How well do first-principles methods describe AlMoO(PO4)2 (P4/ncc)?

Volume
- calculated, r2SCAN+U: 13.01 Å³/atom
- lab: 12.96 Å³/atom (diffraction)